Simulation summary

According to DFT-r2SCAN, the (111) surface of L12 TaRh3 (4.4 Å thin film) has a nearest-neighbor distance averaged over all atoms of 2.529 angstrom, a separation of the film's two opposite outermost atomic planes of 2.177 angstrom and a closest atom–atom distance of 2.529 angstrom.
At the DFT-PBEsol level, CaNiGe (space group P4/nmm) shows an average DOS within approximately ±0.4 eV of the Fermi level of 0.737 states/eV per atom.
According to PET-OMat-S (machine-learned potential), a neutral vacancy on the N sublattice (V_N) (site 2 of 4) in rhombohedral Hf4NbCN4 (space group No. 160) (30-atom supercell, elemental reference states) has an E_form of 2.29 eV.
According to HISS, the (101) surface of tetragonal Ti3Sb (space group No. 140) (11.6 Å thin film) has a work function φ of 3.67 eV.
According to DFT-r2SCAN, Hf substituting for Y in a sheet of Y2CI2 (1 in 14) has an a-axis length of 3.853 angstrom, a thickness between the outermost atoms of 6.991 angstrom, a mean dopant-site bond length (CN = 3) of 2.289 angstrom and a relative change in area per atom of -1.196 %.
At the DFT-PBEsol level, a neutral Ni-on-Au antisite in ScNi4Au (space group F-43m) (24-atom cell) shows an average DOS within approximately ±0.4 eV of the Fermi level of 1.233 states/eV per atom, a near-E_F spin polarization of -7.50 %, a net spin magnetisation per cell of 1.042 μB and a largest single-site spin moment (m_max) of 0.263 μB.
At the DFT-HSE06 level, the (10-10) surface of Mg2ScPd2 (space group P-3m1) (11.7 Å film) shows an average DOS within approximately ±0.2 eV of the Fermi level of 0.366 states/eV per atom.
At the optB88-vdW level, Si substituting for Al (site 2 of 5) in Ga3Al5N7P (space group P3m1) (1 in 15) (remark: doubtful: it includes the strain energy of another functional's geometry) shows a substitution energy E_sub of 2.94 eV.
At the rMS-RPBEl level, YNb2Pd9 (space group I4/mmm) shows an average DOS within approximately ±0.4 eV of the Fermi level of 0.449 states/eV per atom.
According to SevenNet-0 (machine-learned potential), LaAgGa2Al (space group I-4m2) has a Voigt–Reuss–Hill shear modulus of 16.19 GPa, an E_Hill of 45.16 GPa, a C11 of 93.56 GPa, a C12 of 50.80 GPa, a C13 of 64.76 GPa and a C33 of 101.7 GPa.
At the DFT-HSE06 level, a C dopant on a Zn site (C_Zn) in cubic ZnTe (1 of 16 replaced) shows a substitution energy E_sub of 6.28 eV.
According to DFT (LDA), the (100) surface of tetragonal SrPd2P4 (space group No. 139) (3.4 Å thin film) has an average DOS within approximately ±0.2 eV of the Fermi level of 0.313 states/eV per atom.
According to MS-B86bl, a neutral Ca antisite on the Sn site (Ca_Sn) (5-fold site) in tetragonal Ca2Pt4AuSn3 (space group No. 115) (30 atoms per supercell) has an average DOS within approximately ±0.4 eV of the Fermi level of 0.403 states/eV per atom.
At the DFT-HSE06 level, the (11-20) surface of GaAl2BP4 (space group P3m1) (3.7 Å film) shows a calculated E_g^dir of 2.084 eV.
According to DFT-r2SCAN, tetragonal MgMoO4 (space group No. 125) has an enthalpy of formation of -2.43 eV atom⁻¹. In experiments on MgMoO4 (C2/m), the formation enthalpy is -1400 kJ/mol, or -2.419 eV/atom (298 K, Kubaschewski's thermochemical tables).
According to DFT-PBEsol, tetragonal V6CrMo3Al2 (space group No. 107) has a longitudinal sound speed in the polycrystalline material of 6.496 km s⁻¹, a S-wave velocity of the polycrystalline material of 3.274 km s⁻¹ and an elastic Debye temperature θ_D of 456.3 K.
According to TM, orthorhombic GaAl2B2P5 (space group No. 44) (remark: doubtful) has an electron effective mass of 0.36 m_0.
According to DFT-r2SCAN, the (10-10) surface of trigonal CrFe3Sb4 (space group No. 164) (6.8 Å thin film) (remark: doubtful) has a work function φ of 4.69 eV.
According to DFT-PBEsol, the (100) surface of tetragonal CaHfV2O8 (space group No. 119) (7.0 Å thin film) has an ionization potential (IP) of 7.52 eV.
At the HISS level, the (100) surface of RbAgH2Br4 (space group I222) (9.2 Å film) shows an ionization potential (IP) of 6.65 eV.
According to DFT-PBEsol, Pt substituting for Si in Ni3Si (space group Pm-3m) (1 in 8) has an a-axis length of 3.481 angstrom, a mean dopant-site bond length (CN = 12) of 2.519 angstrom and a volumetric strain based on volume per atom of 1.786 %.
According to DFT-PBEsol, orthorhombic ordered AgZn2Al0.5Ga0.5Se4 (space group No. 38) has an electron effective mass of 0.08 m_0.
According to DFT (LDA), the (11-20) surface of Ti2NbMoC4 (space group R-3m) (7.7 Å film) (remark: doubtful: it includes the strain energy of another functional's geometry) has a surface energy of 3.72 J/m².
At the vdW-DF2 level, orthorhombic Pb4Si4Ge5C3 (space group No. 44) (remark: doubtful: it relaxed to a cell whose proportions differ from the given one's by over 8%) shows an enthalpy of formation of 0.48 eV atom⁻¹.